With vdW-DF3-opt2, we obtain for rock-salt titanium nitride a net spin moment of 0.00 μB/atom.

With vdW-DF-cx, we obtain for bcc chromium (remark: in its own antiferromagnetic order) a net spin moment of 0.00 μB/atom.

With r2SCAN+D4, we obtain for Ca4GdO(BO3)3 (gadolinium calcium oxyborate) in Cm (remark: in its own antiferromagnetic order) a net spin moment of 0.00 μB/atom.

Calculations on layered LiO2V in R-3m with SCAN (remark: in its own antiferromagnetic order) yield a net spin moment of 0.00 μB/atom.

In experiments on LiFePO4 (Pnma), the saturation moment per atom is 0.6286 μB (orthorhombic olivine, single crystal, in a saturating field, 5 K, pulsed-field magnetization). Calculations on triphylite (LFP) with rVV10 (remark: in its own antiferromagnetic order) yield a net spin moment of 0.00 μB/atom.

With OFR2, we obtain for fcc calcium in Fm-3m a net spin moment of 0.00 μB/atom.

Calculations on Fe4LaSb12 in Im-3 with r2SCAN+rVV10 (remark: in its own antiferromagnetic order) yield a net spin moment of 0.00 μB/atom.

In the lab, FeO4V2 (Fd-3m) shows a saturation moment per atom of 0.279 μB (spinel, 4.2 K). Calculations on coulsonite (FeO4V2) with GGA-PBEsol yield a net spin moment of 0.01 μB/atom.

With AM05, we obtain for A15 Cr3Ir a net spin moment of 0.00 μB/atom.

Calculations on hexagonal vanadium disilicide with DFT-LDA yield a net spin moment of 0.00 μB/atom.

Experimentally, FeCl2 (R-3m) has a saturation moment per atom of 1.467 μB (single crystal, in a saturating field, 4.2 K, saturation magnetisation above the metamagnetic transition). Calculations on lawrencite (FeCl2) in R-3m with BLYP (remark: it relaxed far from the starting structure) yield a net spin moment of 1.33 μB/atom.

Calculations on Sr2(VO)3(SeO3)5 in Pnma with HSE (remark: in its own antiferromagnetic order) yield a net spin moment of 0.00 μB/atom.

Calculations on filled skutterudite Fe4P12Pr with revPBE (remark: 4f moments left out) yield a net spin moment of 0.00 μB/atom.

Calculations on Cr2O3 (chromium(III) oxide) in R-3c with BEEF-vdW (remark: in its own antiferromagnetic order) yield a net spin moment of 0.00 μB/atom.

Calculations on NiNb2O6 in Pbcn with r2SCAN+D4 yield a net spin moment of 0.22 μB/atom.

Measurements on HgCr2S4 (Fd-3m) find a saturation moment per atom of 0.8571 μB (2 K, SQUID magnetometry). Calculations on spinel mercury chromium sulfide with HSE06+D3 (remark: D3 may have made this false) yield a net spin moment of 0.86 μB/atom.

With vdW-DF3-opt2, we obtain for GdScS3 in Pnma (remark: in its own antiferromagnetic order) a net spin moment of 0.00 μB/atom.

Calculations on Magnéli phase O9V5 with vdW-DF3-opt2 yield a net spin moment of 0.50 μB/atom.

Calculations on Y2C electride in R-3m with PBE+D3 yield a net spin moment of 0.13 μB/atom.

When CrPt3 (Pm-3m) is measured, the saturation moment per atom is 0.545 μB (Cu3Au type, 0 K, ordered state). Calculations on L12 CrPt3 with SCAN yield a net spin moment of 0.79 μB/atom.

With r2SCANh, we obtain for Th2S3 in Pnma a net spin moment of 0.00 μB/atom.

Calculations on MnSO4 in Cmcm with B3LYP (remark: in its own antiferromagnetic order) yield a net spin moment of 0.00 μB/atom.

Calculations on full-Heusler GaHfPd2 with vdW-DF3-opt2 yield a net spin moment of 0.00 μB/atom.

Calculations on rhodochrosite (manganese carbonate) in R-3c with RPBE (remark: in its own antiferromagnetic order) yield a net spin moment of 0.00 μB/atom.